First-principles data

Task: estimate the PBEsol result for half-Heusler titanium cobalt antimonide in F-43m, No. 216.
Answer: theoretical width of the largest electronic gap close to E_F 1.091 eV and theoretical HOMO-LUMO energy gap ΔE_HL 1.091 eV

Experiment gives undoped Ca2PbO4 (orthorhombic, Pbam) a band gap of 2.94 eV (powder).
Q: What does PBE give for a neutral Cu interstitial in Ca2PbO4 in Pbam (28-atom cell)?
A: The theoretical width of the largest electronic gap close to E_F is 0.801 eV and the theoretical HOMO-LUMO energy gap ΔE_HL is 0.000 eV.

Q: What does GFN1-xTB (tight binding) give for Si9C8As in Cm (close pair)?
A: The theoretical width of the largest electronic gap close to E_F is 1.050 eV and the theoretical HOMO-LUMO energy gap ΔE_HL is 1.050 eV.

Q: What does mBJ give for N substituting for O in RbCuO in I4/mmm (25% N) (remark: doubtful)?
A: The theoretical width of the largest electronic gap close to E_F is 1.116 eV.

Q: What does PBEsol give for a magnesium substitutional on aluminum (Mg_Al) (site 1 of 2) in ordered In0.25Ga0.25Al0.5N in Cm, No. 8 (25% Mg) (remark: doubtful: the moment doesn't fit the electron count, so bands are partly filled on this k-mesh)?
A: The theoretical width of the largest electronic gap close to E_F is 1.481 eV and the theoretical HOMO-LUMO energy gap ΔE_HL is 0.000 eV.

Task: estimate the r2SCAN+rVV10 result for W4Se5S3 in Cm.
Answer: theoretical width of the largest electronic gap close to E_F 0.948 eV and theoretical HOMO-LUMO energy gap ΔE_HL 0.948 eV

Task: estimate the LDA result for Mo4Se3S5 in Cm.
Answer: theoretical width of the largest electronic gap close to E_F 0.797 eV and theoretical HOMO-LUMO energy gap ΔE_HL 0.797 eV

Task: estimate the HSE06 result for a sheet of PtS2.
Answer: theoretical width of the largest electronic gap close to E_F 2.680 eV and theoretical HOMO-LUMO energy gap ΔE_HL 2.680 eV

Q: What does PBEsol give for a nitrogen substitutional on oxygen (N_O) (next to 2 Si and 1 Ti) in TiSiO4 (titanium orthosilicate) in P2/c, No. 13 (12.5% N)?
A: The theoretical width of the largest electronic gap close to E_F is 0.895 eV and the theoretical HOMO-LUMO energy gap ΔE_HL is 0.469 eV.

Q: What does SCAN give for AlGa3In2N6 in Cm, No. 8?
A: The theoretical width of the largest electronic gap close to E_F is 1.508 eV and the theoretical HOMO-LUMO energy gap ΔE_HL is 1.508 eV.

Q: What does HSE06+D3(BJ) give for a neutral Cs vacancy (site 2 of 2) in Cs2Rb2Cl3Br in Pmm2 (under +0.8% of biaxial strain in the (100) plane ({110} on the underlying tetragonal axes), 32-atom cell)?
A: The theoretical width of the largest electronic gap close to E_F is 5.496 eV, the theoretical HOMO-LUMO energy gap ΔE_HL is 0.201 eV, the total spin moment per cell is 1 μB and the maximum site-projected spin moment is 0.113 μB.

Experimentally, undoped La2O3 (P-3m1) has a band gap of 6.0 eV (indirect, approximate).
Task: estimate the WC result for a chlorine substitutional on oxygen (Cl_O) (4-fold site) in La2O3 (lanthanum oxide) in C2/m, No. 12 (under -2.4% of biaxial strain in the (10-10) plane, 1 in 24).
Answer: theoretical width of the largest electronic gap close to E_F 3.417 eV and theoretical HOMO-LUMO energy gap ΔE_HL 0.000 eV

Q: What does revPBE give for a gallium substitutional on cadmium (Ga_Cd) (site 1 of 2) in ordered Cd0.4Zn0.6S in Cm, No. 8 (1 in 6) (remark: doubtful: the moment doesn't fit the electron count, so bands are partly filled on this k-mesh)?
A: The theoretical width of the largest electronic gap close to E_F is 1.152 eV and the theoretical HOMO-LUMO energy gap ΔE_HL is 0.000 eV.

Task: estimate the r2SCANh result for ordered Ga0.5Al0.5N in P3m1, No. 156.
Answer: theoretical width of the largest electronic gap close to E_F 4.128 eV and theoretical HOMO-LUMO energy gap ΔE_HL 4.128 eV

Q: What does HSE06 give for C substituting for N (site 4 of 4) in In3Al2GaN6 in Cm (1 in 24)?
A: The theoretical width of the largest electronic gap close to E_F is 0.518 eV, the theoretical HOMO-LUMO energy gap ΔE_HL is 0.496 eV, the total spin moment per cell is 1 μB and the maximum site-projected spin moment is 0.329 μB.

In experiments on CdAl2S4 (I-4), the band gap is 4.2 eV (tetragonal, approximate).
Q: What does MS2 give for defect chalcopyrite cadmium thioaluminate in I-4, No. 82?
A: The theoretical width of the largest electronic gap close to E_F is 3.477 eV and the theoretical HOMO-LUMO energy gap ΔE_HL is 3.477 eV.

Q: What does HSE06@PBE give for C6Si5Sn in P3m1, No. 156?
A: The theoretical width of the largest electronic gap close to E_F is 1.599 eV and the theoretical HOMO-LUMO energy gap ΔE_HL is 1.599 eV.

Q: What does non-SCC DFTB+LJ (tight binding) give for a neutral missing molybdenum atom (V_Mo) in a sheet of MoS2 (molybdenum disulfide) (under +1.2% of biaxial strain in its plane, 36-atom cell) (remark: doubtful)?
A: The theoretical width of the largest electronic gap close to E_F is 1.013 eV.

Task: estimate the PBE0@PBE result for a neutral arsenic antisite on the phosphorus site (As_P) in ordered AlSb0.25P0.25As0.5 in Pm, No. 6 (32-atom cell).
Answer: theoretical width of the largest electronic gap close to E_F 2.153 eV and theoretical HOMO-LUMO energy gap ΔE_HL 2.153 eV

Q: What does HSE06 give for CaTe2 in Pa-3?
A: The theoretical width of the largest electronic gap close to E_F is 2.684 eV and the theoretical HOMO-LUMO energy gap ΔE_HL is 2.684 eV.

Task: estimate the vdW-DF2 result for N substituting for O (site 3 of 3) in GeSi3O8 in Cmmm (6.25% N).
Answer: theoretical width of the largest electronic gap close to E_F 1.722 eV and theoretical HOMO-LUMO energy gap ΔE_HL 1.127 eV

Measurements on MgO3Zn2 (alloy, P63mc) find a band gap of 3.99 eV (film, optical transmission).
Task: estimate the mBJ result for MgO3Zn2 in P3m1, No. 156.
Answer: theoretical width of the largest electronic gap close to E_F 2.966 eV and theoretical HOMO-LUMO energy gap ΔE_HL 2.966 eV

As measured, undoped Hf3S5Se (alloy, P-3m1) has a band gap of 1.73 eV (300 K, optical absorption edge).
Q: What does r2SCAN+rVV10 give for Bi substituting for S (site 4 of 5) in Hf3S5Se in P3m1 (5% Bi)?
A: The theoretical width of the largest electronic gap close to E_F is 0.237 eV and the theoretical HOMO-LUMO energy gap ΔE_HL is 0.000 eV.

Q: What does PBEsol give for ordered Al0.75In0.25As in P-43m, No. 215?
A: The theoretical width of the largest electronic gap close to E_F is 1.300 eV and the theoretical HOMO-LUMO energy gap ΔE_HL is 1.300 eV.

Q: What does HSE06 give for a neutral Sb-on-In antisite (site 3 of 3) in In3Al3AsSb5 in Pmm2 (24-atom cell)?
A: The theoretical width of the largest electronic gap close to E_F is 0.214 eV and the theoretical HOMO-LUMO energy gap ΔE_HL is 0.214 eV.

Task: estimate the r2SCAN result for a neutral missing oxygen atom (V_O) (next to 1 Al and 1 Ta) in Al3O14Si2Sr3Ta in P321, No. 150 (46-atom cell).
Answer: theoretical width of the largest electronic gap close to E_F 2.499 eV and theoretical HOMO-LUMO energy gap ΔE_HL 2.323 eV

As measured, undoped Al2SiO5 (Pnma) has a band gap of 9.1 eV (single crystal, XPS valence edge plus core-level electron energy loss onset).
Q: What does PBEsol give for Cr substituting for Si in sillimanite (Al2SiO5) in Pnma (1 in 4) (remark: doubtful)?
A: The theoretical width of the largest electronic gap close to E_F is 1.663 eV.

Q: What does HSE06+D4 give for ordered In0.5Ga0.5AlO3 in Cm, No. 8?
A: The theoretical width of the largest electronic gap close to E_F is 4.669 eV and the theoretical HOMO-LUMO energy gap ΔE_HL is 4.669 eV.

Q: What does HSE06 give for a nitrogen substitutional on oxygen (N_O) (site 3 of 4) in LaO7ScSi2 in C2, No. 5 (14.3% N) (remark: doubtful)?
A: The theoretical width of the largest electronic gap close to E_F is 2.755 eV.

In experiments on SnSSe (alloy, P-3m1), the band gap is 1.59 eV (nanostructure, diffuse reflectance).
Task: estimate the optB88-vdW result for a neutral S vacancy (site 2 of 2) in SnSSe in P3m1 (24-atom cell).
Answer: theoretical width of the largest electronic gap close to E_F 0.269 eV and theoretical HOMO-LUMO energy gap ΔE_HL 0.269 eV

Task: estimate the PBEsol result for a neutral missing sulfur atom (V_S) (site 6 of 6) in CdS3Zn2 in P3m1, No. 156 (36-atom cell).
Answer: theoretical width of the largest electronic gap close to E_F 1.254 eV and theoretical HOMO-LUMO energy gap ΔE_HL 1.254 eV

Task: estimate the PBE+D4 result for a neutral selenium antisite on the sulfur site (Se_S) in ordered In0.25Ga0.75Se0.75S0.25 in P3m1, No. 156 (32-atom cell) (remark: doubtful).
Answer: theoretical width of the largest electronic gap close to E_F 0.678 eV